How well do first-principles methods describe Fe4Ta2O9 (P-3c1)?

Lattice constant a
- expt.: 5.232 Å (trigonal corundum-derived, 296 K, powder XRD)
- calculated, PBE: 5.212 Å

Lattice constant c
- expt.: 14.238 Å (trigonal corundum-derived, 296 K, powder XRD)
- calculated, PBE: 14.34 Å